With HSE06, we obtain for AgMnS2 [P63/mmc] a largest local spin magnetic moment μ_spin of 2.115 Bohr magnetons.
With r2SCAN+D3(BJ), we obtain for NbVI6 [P-31m] (-0.75% uniaxial strain along [11-20]) a largest local spin magnetic moment μ_spin of 2.467 Bohr magnetons, a strain energy of 0.172 meV atom⁻¹ and an axial stress under uniaxial loading (tensile positive) of -0.172 GPa.
With N12-SX, we obtain for C14H24N2NiO15P4 [C2/c] ((001) plane strained biaxially by -1%) a largest local spin magnetic moment μ_spin of 1.702 Bohr magnetons.
Calculations on caesium nickel bromide [P6_3/mmc] with r2SCAN yield a largest local spin magnetic moment μ_spin of 1.524 Bohr magnetons.
Calculations on molybdenum(IV) bromide [C2/m] with HISS yield a largest local spin magnetic moment μ_spin of 0.941 Bohr magnetons.
With HSE06, we obtain for rutile vanadium(IV) oxide (strained +1.12% in shear between [110] and [001]) (remark: doubtful: the cells may be in different spin or electronic states, so their differences needn't come from the stated change) a largest local spin magnetic moment μ_spin of 0.909 Bohr magnetons.
With r2SCAN, we obtain for Eu3SnZnTe5 [R3m] ((0001) plane strained biaxially by +3%) a largest local spin magnetic moment μ_spin of 6.940 Bohr magnetons, a strain energy of 10.33 meV atom⁻¹ and a half-trace of the in-plane stress tensor (compression negative) of 1.648 GPa.
Calculations on Sr3NiAs2O9 [P-3m1] with HSE06 yield a largest local spin magnetic moment μ_spin of 1.744 Bohr magnetons.
Calculations on CmS2 [P2_1/m] with HISS yield a largest local spin magnetic moment μ_spin of 6.768 Bohr magnetons.
Calculations on Ca2OsBiO6 [R-3] with PBEsol (remark: doubtful: the cell isn't fully relaxed) yield a largest local spin magnetic moment μ_spin of 1.877 Bohr magnetons.
Calculations on FeOBr [P2/c] with rVV10+SOC yield a largest local spin magnetic moment μ_spin of 3.570 Bohr magnetons and a maximum absolute site-resolved orbital moment m_orb of 0.038 Bohr magnetons.
In experiments on Mn2FeMoO6 (R3), the ordered moment is 4 μB (for Mn, 10 K, powder neutron diffraction). With r2SCAN, we obtain for Mn2FeMoO6 [R3] (remark: doubtful: the run may have ended in a false, metastable or unconverged electronic or spin state) a largest local spin magnetic moment μ_spin of 4.221 Bohr magnetons.
With HSE06+D3(BJ), we obtain for HoSCl [Pmmn] (at 2 gigapascals) a largest local spin magnetic moment μ_spin of 3.949 Bohr magnetons.
Calculations on InFeB2O6 [R-3] (parallel spins) with LDA+U yield a largest local spin magnetic moment μ_spin of 3.967 Bohr magnetons.
With MGGAC, we obtain for ErAlB2O6 [R-3] a largest local spin magnetic moment μ_spin of 2.952 Bohr magnetons.
With HSE06, we obtain for Mg3ZnV2O8 [R-3m] a largest local spin magnetic moment μ_spin of 1.094 Bohr magnetons.
With HLE16, we obtain for H4CoO2Br2 [C2/m] a largest local spin magnetic moment μ_spin of 2.521 Bohr magnetons.
With MS1, we obtain for anhydrous copper nitroprusside (FeCuC5N6O) ((110) plane strained biaxially by +0.8%) a largest local spin magnetic moment μ_spin of 0.746 Bohr magnetons.
With LAK, we obtain for NaFe2BiO6 [R3] (spins ferromagnetic) a largest local spin magnetic moment μ_spin of 3.803 Bohr magnetons.
Calculations on SrFe2O6 [P-31m] with HSE06 (remark: not the ground state) yield a largest local spin magnetic moment μ_spin of 2.793 Bohr magnetons.
With LDA, we obtain for VAlO3 [P63/mmc] (spins 90° spiral) a largest local spin magnetic moment μ_spin of 1.816 Bohr magnetons and an energy relative to the ferromagnetically initialized solution of -0.592 meV per V atom.
When LiCrO2 (R-3m) is measured, the ordered moment is 2.68 μB (for Cr, neutron diffraction). With LDA+U, we obtain for lithium chromite [C2/m] a largest local spin magnetic moment μ_spin of 2.784 Bohr magnetons.
With r2SCAN, we obtain for SrCu2NiF8 [P2/m] (remark: not the ground state) a largest local spin magnetic moment μ_spin of 1.800 Bohr magnetons.
With N12, we obtain for K4TiVF10 [C2/m] a largest local spin magnetic moment μ_spin of 2.074 Bohr magnetons.